First-principles data

Compound	Space group	Case	Method	Remark	Volume per atom [Å3/atom]	experimental value
thortveitite-type lutetium pyrosilicate	-	-	DFT-r2SCAN	-	12.5	volume 12.51 Å³/atom (293 K, diffraction)
monoclinic C2H3N (acetonitrile)	P2_1/c, #14	-	HSE06+D3(BJ)	-	10.2	volume 9.72 Å³/atom (293 K, diffraction)
monoclinic ordered AuAlS1.5Te0.5	C2, #5	-	PET-OMat-S (machine-learned potential)	-	23.9	-
monoclinic K2Se5 (potassium pentaselenide)	C2/m, #12	at 4 GPa	DFT-HSE06	-	25.5	-
trigonal Ta3MoN2	P3m1, #156	-3% biaxial strain in the (0001) plane	HISS+SOC	-	12.6	-
tetragonal ordered WNi3Si0.5Ge1.5	I4mm, #107	-	MACE-MPA-0 (machine-learned potential)	-	12.4	-
trigonal Ti2Ni4ZnAl	P-3m1, #164	-	DFT-HSE06	-	13.0	-
tetragonal Ni2PdCuIn8	P422, #89	-	optPBE-vdW	-	20.3	-
tetragonal Cr5Ir	P4/mmm, #123	-	SCAN+rVV10	doubtful	12.6	-
Cu3PtZn	C2/c	-	DFT-r2SCAN	-	12.7	-
rhombohedral RbBiSTe	R3m, #160	-	WC	-	32.6	-
tetragonal Pb5Sn3	P4/mmm, #123	-	PET-OMat-S (machine-learned potential)	-	30.6	-
hexagonal Ti5Pb3	P6_3/mcm, #193	-1.2% uniaxial strain along [0001]	PET-OMat-S (machine-learned potential)	-	20.1	-
orthorhombic Ta3O8	Pmma, #51	-0.75% uniaxial strain along [010]	SevenNet-l3i5 (machine-learned potential)	-	13.8	unstrained Ta3O8 (Pmma): volume 13.02 Å³/atom (diffraction)
tetragonal ordered HgSe0.25S0.25Te0.5	I-4, #82	-	DFT-r2SCAN	-	31.5	-
FeCu	P4/mmm	-	EAM (force field)	-	12.0	-